Computed values

CuCd [Pm-3m], +1.5% biaxial strain in the (001) plane | PET-OMat-S (machine-learned potential) | volume 16.4 Å^3/atom
Hf3Ni2Si3 [Cmcm], +1.5% biaxial strain in the (001) plane | DFT-LDA | volume 14.9 Å^3/atom [experiment: unstrained Hf3Ni2Si3 (Cmcm): volume 15.35 Å³/atom (diffraction)]
CrTiHfN3 [P3m1], +1.2% uniaxial strain along [0001] | DFT (PBEsol) | volume 9.7 Å^3/atom
Cu2AlGaSe4 [P-3m1] | r2SCAN meta-GGA | volume 22.3 Å^3/atom